Calculated properties

At the DFT-PBEsol level, PbSiC2 (space group R3m) (under -1% of biaxial strain in the (0001) plane (on the ordered crystal's own axes)) shows a calculated largest gap near E_F of 0.411 eV and a calculated HOMO-LUMO gap of 0.411 eV.
At the r2SCAN+rVV10 level, Ti substituting for Al (site 3 of 3) in AlGaN2 (space group P3m1) (16.7% Ti) (remark: doubtful: the moment doesn't fit the electron count, so bands are partly filled on this k-mesh) shows a calculated largest gap near E_F of 1.660 eV and a calculated HOMO-LUMO gap of 0.000 eV.
At the SCAN level, a neutral missing Ti atom in TiP2S6 (space group Fdd2, No. 43) (36 atoms/cell) shows a calculated largest gap near E_F of 1.188 eV and a calculated HOMO-LUMO gap of 1.188 eV.
According to PBE+D3, rock-salt BaS (space group Fm-3m) has a calculated largest gap near E_F of 2.140 eV and a calculated HOMO-LUMO gap of 2.140 eV. As measured, it has a band gap of 3.81 eV (NaCl type, single crystal, 2 K, indirect, X conduction band to Γ valence band).
According to r2SCAN+D4, In2Mg3SiO8 (space group P1, No. 1) has a calculated largest gap near E_F of 3.033 eV and a calculated HOMO-LUMO gap of 3.033 eV.
At the MS2 level, Al2AsP (space group P3m1) shows a calculated largest gap near E_F of 1.588 eV and a calculated HOMO-LUMO gap of 1.588 eV.
According to hybrid DFT (HSE06), CuPt-ordered AlInP2 ((0001) biaxial strain ε = -2.4% (a {111} plane of the underlying cubic structure)) has a calculated largest gap near E_F of 1.786 eV and a calculated HOMO-LUMO gap of 1.786 eV. As measured, Al0.5In0.5P (alloy, F-43m) has a smallest direct gap of 2.69 eV (film, 5 K).
According to DFT-PBEsol, substitutional Se on the S site in K2S (space group Fm-3m, No. 225) (1/8 substitution) has a calculated largest gap near E_F of 2.283 eV and a calculated HOMO-LUMO gap of 2.283 eV.
According to DFT-PBEsol, CdMgTe2 (space group R3m, No. 160) ((0001) biaxial strain ε = +0.75% (a {111} plane of the underlying cubic structure)) has a calculated largest gap near E_F of 1.242 eV and a calculated HOMO-LUMO gap of 1.242 eV.
According to DFT-PBEsol, ScCl3 (space group R-3, No. 148) (at a (0001) biaxial strain of +1.5%) has a calculated largest gap near E_F of 3.604 eV and a calculated HOMO-LUMO gap of 3.604 eV.
At the DFT (r2SCAN) level, mawbyite (H2PbFe2As2O10) (remark: not the ground state) shows a calculated largest gap near E_F of 1.060 eV and a calculated HOMO-LUMO gap of 1.060 eV.
At the hybrid DFT (HSE06) level, a neutral missing Rb atom in TaKRb2O8 (space group I-42m, No. 121) (24 atoms/cell) shows a calculated largest gap near E_F of 4.680 eV, a calculated HOMO-LUMO gap of 0.000 eV, a total magnetic moment per cell of 1 μB and a largest on-site spin moment of 0.127 μB.
At the DFT (LDA) level, kochkarite (Bi4PbTe7) (space group P-3m1, No. 164) shows a calculated largest gap near E_F of 0.327 eV and a calculated HOMO-LUMO gap of 0.327 eV. Measurements on it find a band gap of 0.2 eV.
At the r2SCAN0 level, substitutional Sn on the Al site in wurtzite AlAs (space group P63mc, No. 186) (1/24 substitution) shows a calculated largest gap near E_F of 1.660 eV, a calculated HOMO-LUMO gap of 0.966 eV and a largest on-site spin moment of 0.117 μB. Experiment gives undoped AlAs (zincblende, F-43m) a band gap of 2.15 eV (300 K, indirect).
According to r2SCAN+rVV10, neutral H in an interstitial position in hexagonal HgO (space group P3121, No. 152) (24 atoms/cell) has a calculated largest gap near E_F of 0.885 eV and a calculated HOMO-LUMO gap of 0.000 eV. In experiments on undoped HgO (Pnma), the band gap is 2.21 eV (300 K).
According to DFT-PBE, As substituting for Se in antifluorite Li2Se (space group Fm-3m) (1 in 16) has a calculated largest gap near E_F of 2.449 eV and a calculated HOMO-LUMO gap of 0.000 eV.
According to DFT-PBE, substitutional Bi on the Te site (next to 4 Cd) in ZnCdMgTe3 (space group P3m1, No. 156) (1/18 substitution) (remark: doubtful: the moment doesn't fit the electron count, so bands are partly filled on this k-mesh) has a calculated largest gap near E_F of 0.520 eV and a calculated HOMO-LUMO gap of 0.000 eV.
At the DFT-PBE level, a neutral missing Sn atom in SnSiO4 (space group Cmmm, No. 65) (24 atoms/cell) shows a calculated largest gap near E_F of 2.228 eV and a calculated HOMO-LUMO gap of 0.000 eV.
At the HSE06@PBE level, substitutional W on the Mo site (next to 6 Se) in MoSeTe (space group P-6m2, No. 187) (1/8 substitution) shows a calculated largest gap near E_F of 0.988 eV and a calculated HOMO-LUMO gap of 0.988 eV.
According to TPSS, InGaP2 (space group Pm) has a calculated largest gap near E_F of 0.962 eV and a calculated HOMO-LUMO gap of 0.962 eV. Experiment gives Ga0.5In0.5P (alloy, F-43m) a band gap of 1.9 eV (298 K, direct, random alloy (disordered Ga/In)).
At the optB88-vdW level, a neutral missing O atom (3-fold site) in monoclinic ZrO2 (space group P21/c, No. 14) (24 atoms/cell) shows a calculated largest gap near E_F of 2.893 eV and a calculated HOMO-LUMO gap of 0.651 eV. Experiment gives undoped ZrO2 (P21/c) a band gap of 5.5 eV.
At the HSE06@PBE level, SiO2 (space group P1, No. 1) shows a calculated largest gap near E_F of 7.474 eV and a calculated HOMO-LUMO gap of 7.474 eV. In experiments on SiO2 (phase not stated), the band gap is 8.95 eV.
According to HSE06+D3(BJ), PbLi4Se2I2 (space group P4/mmm, No. 123) has a calculated largest gap near E_F of 1.463 eV and a calculated HOMO-LUMO gap of 1.463 eV.
According to DFT-PBE, Pb substituting for Li (site 1 of 2) in Li2TaNbO6 (space group R3) (1 in 8) has a calculated largest gap near E_F of 2.194 eV and a calculated HOMO-LUMO gap of 0.000 eV.